Simulation summary

hexagonal tantalum diboride (P6₃/mmc); DFT-r2SCAN; volume per atom: 9.8 Å^3/atom [measured: TaB2 (P6/mmm): volume 8.81 Å³/atom (diffraction)]
antiperovskite GaCr₃N; DFT-PBEsol; bulk modulus B0: 262 GPa
cubic SrCs₃ (Pm-3m); optB88-vdW; single-crystal elastic constant C44: 2.69 GPa; Hill-averaged Poisson ratio: 0.328
ScGe2SbTe5 (P3m1); GLLB-SC; hole effective mass mh* harmonically averaged over directions: 0.128 m0
orthorhombic GaCu₄MnSm (Pnma); DFT-PBE; unit-cell edge length a: 8.222 Å; b lattice parameter: 5.101 Å; lattice parameter c: 10.39 Å
rhombohedral ordered Ga₁.₅Al₀.₅O₃ (R3); PBE0@PBE; calculated minimum direct band gap: 5.528 eV [measured: Ga1.5Al0.5O3 (alloy, monoclinic beta, C2/m): band gap 5.15 eV (film, XPS energy loss onset)]
monoclinic Ga₅InN₆ (Cm); PBE0@PBE; calculated band gap: 3.10 eV
hexagonal MoTiSe₂Te₂ (P-6m2); PBE+rVV10L; density of states within about 0.2 eV of the Fermi energy: 0.474 states/eV per atom
monoclinic RhRu₂ (C2/c); PET-OMat-S (machine-learned potential); formation energy from the elements: 0.01 eV per atom
monoclinic Ga₂Al₂As₃Bi (Pm), uniaxial strain ε = +0.5% along [100]; GFN1-xTB (tight binding); volume per atom: 26.4 Å^3/atom
hexagonal cupric oxide (P6₃mc); DFT-PBE; density of states within about 0.4 eV of the Fermi energy: 1.107 states/eV per atom; spin polarization near the Fermi level: -9.35 %
monoclinic CdLiN (P2₁/c); SevenNet-l3i5+D3(BJ) (machine-learned potential); volume per atom: 13.4 Å^3/atom
Sn2Ge3Si3 (Cm), -2.4% uniaxial strain along [100]; DFT-PBEsol; unit-cell edge length a: 26.19 Å; b lattice parameter: 4.128 Å; lattice parameter c: 7.134 Å; density: 4.665 g/cm^3; average nearest-neighbor distance: 2.426 Å; d_min(Sn–first shell): 2.535 Å
niobium; DFT (LDA); single-crystal elastic constant C44: 14.90 GPa; Hill-averaged Poisson ratio: 0.432; polycrystalline longitudinal sound velocity: 5.124 km s⁻¹; S-wave velocity of the polycrystalline material: 1.769 km s⁻¹; Debye characteristic temperature from elastic data: 232.0 K [measured: C44 29 GPa (bcc, single crystal, 300 K, adiabatic), Poisson's ratio 0.397 (bcc, 298 K), longitudinal speed of sound 4.92 km/s (polycrystal, 293 K), transverse speed of sound 2090 m/s, Debye temperature 275 K (bcc, 298 K)]
orthorhombic Pd₃TaTi₂Ge₃ (Amm2); DFT-PBE; density of states within about 0.2 eV of the Fermi energy: 0.516 states/eV per atom
trigonal ordered Mg₀.₅Zn₀.₅O (P3m1), +3% (0001) biaxial strain; SevenNet-0 (machine-learned potential); strain energy Es: 12.91 meV per atom; direction-averaged in-plane stress σip (positive for tension): 5.324 GPa
tetragonal TiWO₄ (P-42₁m), +1.5% (001) biaxial strain; DFT-PBEsol (remark: doubtful: the average over energy may be far from the value at the Fermi level itself, and can even change the other way); density of states within about 0.4 eV of the Fermi energy: 0.464 states/eV per atom
monoclinic InCo₂Sb (P2₁), P = 4 GPa; DFT-PBE; volume per atom: 15.4 Å^3/atom
rhombohedral ordered Mg₀.₄Cd₀.₂Zn₀.₄O (R3m), uniaxial strain ε = -1.5% along [0001]; PET-OMAD-S (machine-learned potential); volume per atom: 12.6 Å^3/atom
tetragonal ordered Sc₀.₅Ga₀.₅N (P-4m2); DFT (LDA); lowest ω_opt(Γ) (< 0 if imaginary): 193.2 cm^-1
niobium indium carbide MAX phase; PW91; density of states within about 0.2 eV of the Fermi energy: 0.467 states/eV per atom
calcite CaCO3 (R-3c); DFT-PBEsol; hole effective mass mh* harmonically averaged over directions: 2.598 m0
purple plague (AuAl₂); DFT-PBEsol; density of states within about 0.2 eV of the Fermi energy: 0.303 states/eV per atom; average Fermi velocity: 10.88 10⁵ m/s; Voigt–Reuss–Hill shear modulus: 41.49 GPa; E_VRH: 111.1 GPa; single-crystal elastic constant C11: 154.0 GPa; single-crystal elastic constant C12: 95.98 GPa
cubic LiCs₂SbI₆ (Fm-3m); SevenNet-0 (machine-learned potential); lowest ω_opt(Γ) (< 0 if imaginary): -27.94 cm^-1